compound & space group & system & method & remark & result & experiment \\
\hline
PtMn & Pm-3m & - & AM05 & not the ground state; without LO-TO splitting & highest optical phonon frequency at Γ 209 cm-1 & - \\
AlInSSe2 & Cc & - & DFT-PBEsol & - & bulk elastic modulus 25 GPa & - \\
CaZnAl6 & P4/mmm & - & DFT-r2SCAN & - & average volume per atom 20 Å³/atom & - \\
ZnInGaS4 & I-4 & - & DD-RSH-CAM & - & calculated smallest direct gap 3.314 eV & - \\
rhombohedral LaAlO3 & R-3c & +2.4% equibiaxial strain in (10-10) & DFT-PBEsol & - & average volume per atom 11 Å³/atom & unstrained LaAlO3 (R-3c): volume 11.05 Å³/atom (diffraction) \\
HfPbGe2O8 & P2/m & - & DFT-r2SCAN & - & average volume per atom 11 Å³/atom & - \\
Br4I3Cl & Imm2 & - & rVV10 & doubtful & directionally averaged hole effective mass (harmonic mean) 0.595 mₑ & - \\
Ca4AuCu & I422 & under biaxial strain of +2% in the (001) plane, other dimensions fixed & DFT-PBEsol & without LO-TO splitting & highest optical phonon frequency at Γ 182 cm-1 & - \\